When TaSe2 in C2/m is calculated with PBE+D3(BJ), the calculated band-gap energy is 0.00 eV. Experiment gives TaSe2 (P63/mmc) a band gap of 0 eV (a metal, no gap).
When CoIrGeSi in Pmn21 is calculated with PBE, the density of states N(E) averaged over approximately E_F ± 0.2 eV is 0.516 states/eV per atom.
When Sb2InP3 in P-6m2 is calculated with MACE-MPA-0 (machine-learned potential), the c11 is 54.28 GPa, the c12 is 59.71 GPa, the c13 is 24.32 GPa, the c33 is 86.16 GPa and the c44 is 18.57 GPa.
We ran PET-OMat-S (machine-learned potential) on LaIr3GeSi in P63/mmc and found that its ΔE relative to the P6/mmm configuration is 21.30 meV atom⁻¹.
When YGa3N4 in Pm-3m is calculated with PBE, the mean atomic volume is 11.5 Å³/atom.
When CoNiSi₄ in C2/m (-1.5% (001) biaxial strain) is calculated with PBEsol, the calculated band-gap energy is 0.00 eV.
We ran PBE0@PBE on α-BeCl2 in Ibam (+4.5% uniaxial strain along [001]) and found that its calculated band-gap energy is 8.57 eV.
We ran MACE-MPA-0 (machine-learned potential) on Zr₂SnGeO₈ in I4̄2m and found that its formation energy is -2.61 eV atom⁻¹.
When WMo2 in C2/m (+3.6% shear strain between [010] and [001]) is calculated with r2SCAN+D3(BJ), the density of states N(E) averaged over approximately E_F ± 0.2 eV is 0.496 states/eV per atom.
We ran PBEsol on MnCoPt₆ in Pmm2 and found that its crystal density is 18.59 g cm⁻³, its mean nearest-neighbour (NN) spacing is 2.689 Å, its lattice parameter a is 4.464 Å, its lattice parameter b is 5.425 Å, its c is 4.739 Å and its mean bond length between the Pt site and its 12 nearest neighbours is 2.728 Å.
When CrB-type HfAl is calculated with r2SCAN, the formation energy is -0.45 eV atom⁻¹. Experiment gives HfAl (Cmcm) a formation enthalpy of -79.79 kJ/mol (direct synthesis calorimetry).
When Co9PtNi2 in P4/mmm (+1.5% biaxial strain in the (001) plane) is calculated with EAM (force field), the mean atomic volume is 11.4 Å³/atom.